First-principles data

AlPO4 (space group P6422), +2% biaxial strain in the (0001) plane by PBEsol -> ΔE vs. the undeformed cell 3.696 meV per atom, half-trace of the in-plane stress tensor (compression negative) 2.208 GPa
Sr₂BiSbO₆ (space group No. 12) by PBEsol -> formation enthalpy -2.16 eV per atom
MgPb₃S₃Se (space group No. 160), +4.5% (0001) biaxial strain, out-of-plane dimension fixed by PBEsol -> calculated lowest direct bandgap 0.568 eV
Ba₂Cu₂AsSbF₂ (space group No. 99) by SevenNet-l3i5 (machine-learned potential) -> average volume per atom 22.4 Å³ per atom
Y₃ZrRh₄ (space group No. 123), ε_biax = +2% in the (001) plane by r2SCAN -> average volume per atom 19.8 Å³ per atom
MoNi₃ (space group No. 59), ε_biax = +1.6% in the (001) plane by MACE-MPA-0 (machine-learned potential) -> average volume per atom 12.2 Å³ per atom [experiment: unstrained MoNi3 (Pmmn): volume = 11.90 Å³/atom (diffraction)]
Li₅IrO₄ (space group No. 12) by HSE06 -> max. atomic spin moment m_s 1.463 μB
V2Mn3CoSn2 (space group R3m) by PBEsol -> average volume per atom 13.0 Å³ per atom
Sc₃Au₂Hg (space group No. 123) by PBEsol -> formation enthalpy -0.73 eV per atom
Ta₄NbGa₃ (space group No. 139) by LDA -> average volume per atom 16.1 Å³ per atom
AgCo₃Al₄ (space group No. 123) by LDA -> near-Fermi-level density of states (DOS, window half-width ≈ 0.2 eV) 0.490 states/eV per atom
CoPtPdCu (space group No. 99), ++− spin pattern by PBEsol (remark: doubtful) -> energy relative to the state initialized with parallel spins 184.3 meV per Co atom
NbAs₆O₁₂ (space group No. 148) by SevenNet-l3i5 (machine-learned potential) -> average volume per atom 17.2 Å³ per atom
MgZn₄O₅ (space group No. 71) by HSE06 (remark: doubtful) -> harmonic average of the effective mass of holes over crystal directions 0.967 m₀
Ga₃AlPAs₃ (space group No. 25), +1.5% [100] uniaxial strain by HSE06 -> longest center-to-vertex distance in the Ga coordination polyhedron 2.464 Å, mean transverse normal strain -0.327 %
YVO4 (space group I41/amd), +1% biaxial strain in the (100) plane by LDA -> calculated lowest direct bandgap 2.873 eV [experiment: unstrained YVO4 (I41/amd): optical gap = 4.0 eV (absorption edge, approximate)]
Ti₃Fe₂Pd (space group No. 123), ε_biax = +2% in the (001) plane by PBEsol -> near-Fermi-level density of states (DOS, window half-width ≈ 0.2 eV) 0.835 states/eV per atom, ΔE vs. the undeformed cell 8.389 meV per atom, half-trace of the in-plane stress tensor (compression negative) 4.342 GPa
TiZr₃Se₆Te₂ (space group No. 156), at 4.5 gigapascals by optB88-vdW -> near-Fermi-level density of states (DOS, window half-width ≈ 0.4 eV) 0.308 states/eV per atom
Cd₆Cu (space group No. 148) by PBEsol (remark: doubtful: it relaxed to a cell whose proportions differ from the given one's by over 8%) -> average volume per atom 19.3 Å³ per atom
Ta2Se3 (space group P21/m), +1.5% biaxial strain in the (100) plane by HISS -> average volume per atom 20.4 Å³ per atom
delafossite YCuO₂ (space group No. 166), ε_biax = +2.4% in the (101̄0) plane by PBEsol -> average volume per atom 15.5 Å³ per atom
Cd₄SeSTe₂ (space group No. 39) by optPBE-vdW (remark: without LO-TO splitting) -> highest Γ-point phonon frequency 242 cm^-1
ScAu₂Ga₇ (space group No. 139) by SevenNet-0 (machine-learned potential) -> formation enthalpy -0.33 eV per atom
PtZr₃Se₆Te₂ (space group No. 156), at 4.5 gigapascals by HSE06 -> calculated E_g 0.00 eV